Q: What does HSE06+D3(BJ) give for Gd_Ta (site 2 of 2) in 4Hb-TaS2 (Gd doping level: 25%)?
A: The highest spin moment of any atom is 7.004 μB.

Task: estimate the r2SCAN result for the (100) surface of ScMo5 (C2/m) (9.6 Å film).
Answer: D(E) averaged from about 0.2 eV below to about 0.2 eV above EF 0.998 states/eV per atom

Task: estimate the HSE06 result for Pd5Ag2 (110) (C2/c) (9.0 Å thick film).
Answer: D(E) averaged from about 0.2 eV below to about 0.2 eV above EF 0.584 states/eV per atom

Task: estimate the PBEsol result for CoPt2Cu (110) (P4/mmm) (7.6 Å thick film).
Answer: surface energy σ 2.40 J/m^2

Q: What does PBEsol give for Hf2GaN (10-10) (P6_3/mmc) (13.8 Å thick film)?
A: The work function is 3.95 eV.

Task: estimate the PET-OMat-S (machine-learned potential) result for ZrTi5N (Cm).
Answer: V/N 16.3 Å3/atom

Q: What does r²SCAN+D3(BJ) give for V_N⁰ (next to 1 Mo, 4 Ti and 1 Zr) in Zr2Ti4MoN7 (P-1) (42-atom supercell, referenced to the pure elements) (remark: doubtful: the cells may differ in a second way, such as a distortion that only some of them made, so their differences needn't come from the stated change)?
A: The formation energy is 2.78 eV.

Task: estimate the LDA result for the (11-20) surface of La2AsTe (R-3m) (11.0 Å film).
Answer: D(E) averaged from about 0.2 eV below to about 0.2 eV above EF 0.518 states/eV per atom

Task: estimate the r2SCAN result for V_O⁰ (site 1 of 4) in PdCuP2O7 (C2) (periodic cell with 33 atoms) (remark: not the ground state).
Answer: D(E) averaged from about 0.4 eV below to about 0.4 eV above EF 0.135 states/eV per atom, spin polarisation of the electronic states near the Fermi level -13.00 %, total spin moment ms of the cell 2.999 μB and highest spin moment of any atom 0.724 μB

Task: estimate the PBEsol result for ordered MnAlSi0.5Ge0.5 (Imma).
Answer: D(E) averaged from about 0.4 eV below to about 0.4 eV above EF 0.535 states/eV per atom, spin polarisation of the electronic states near the Fermi level -42.61 %, highest spin moment of any atom 1.623 μB and mixing energy relative to MnAlGe and MnAlSi in the P4/nmm structure 1.301 meV atom⁻¹

Q: What does DSH give for Sr4Cu4SOSe2F4 (I4mm)?
A: The calculated band gap is 2.71 eV.

Task: estimate the r2SCAN result for W_Pd in kotulskite (PdTe) (P6_3/mmc) (1-in-16 replacement).
Answer: unit-cell parameter a 4.187 angstrom, c 5.743 angstrom, mean distance between the dopant and its 8 nearest neighbours 2.797 angstrom and change in average atomic volume 0.324 %

Q: What does PBEsol give for double perovskite LiLa2ReO6?
A: The magnetic moment is 0.20 Bohr magnetons per atom.

Q: What does HISS+SOC give for the (110) surface of Ba2CaTeO6 (Fm-3m) (8.9 Å film)?
A: The CBM depth below vacuum is 2.62 eV.

Task: estimate the HSE06 result for Ta_Ca (next to 6 Ge) in CaInGe (P6_3/mmc) (Ta doping level: 6.25%).
Answer: D(E) averaged from about 0.4 eV below to about 0.4 eV above EF 0.249 states/eV per atom

Q: What does r²SCAN+rVV10 give for Pd_Fe⁰ (site 1 of 4) in Fe15Pd (Pm-3m) (32-atom supercell, Fe-rich conditions)?
A: The formation energy is 0.45 eV.

Q: What does PBEsol+DMFT give for MnCo3Fe6Ni6 (I4mm)?
A: The maximum dynamically screened moment of a d shell in the paramagnetic state is 3.115 μB and the max. instantaneous d moment is 3.402 μB.

Task: estimate the PBEsol result for V_Si⁰ (next to 6 Ni and 3 Pt) in Pt3Ni5GeSi3 (Pm) (24-atom supercell, referenced to the pure elements).
Answer: formation energy 2.38 eV

Task: estimate the PET-OMat-S (machine-learned potential) result for a neutral Pd-on-Ge antisite in PtPd4InGe (P4/mmm) (28-atom cell, from the pure elements).
Answer: formation energy 3.01 eV

Task: estimate the HSE06 result for CdZn2S2Se (R3m).
Answer: calculated max. energy gap near EF 1.757 eV and calculated electronic gap between occupied and empty levels 1.757 eV

Task: estimate the r2SCAN result for Co2NiCu (11-20) (P3m1) (3.7 Å thick film).
Answer: surface energy σ 2.34 J/m^2

Q: What does HSE06 give for Ce_Ti in antiferrodistortive SrTiO3 (1-in-8 replacement)?
A: The calculated max. energy gap near EF is 3.495 eV and the calculated electronic gap between occupied and empty levels is 3.495 eV.
When undoped SrTiO3 (I4/mcm) is measured, the band gap is 3.2 eV (single crystal, 4.2 K, spectroscopic ellipsometry).

Q: What does r²SCAN+rVV10 give for a 2D form of Ge6SnTe8 (R-3) (2 layers thick)?
A: The calculated band gap is 0.22 eV.

Task: estimate the PBEsol result for Cr2NiCN (Cmc2_1).
Answer: ρ 7.329 g/cm3, mean NN distance 1.948 angstrom, unit-cell parameter a 2.778 angstrom, length of lattice vector b 9.137 angstrom, c 6.738 angstrom and avg. distance from Cr to its 4 NNs 1.971 angstrom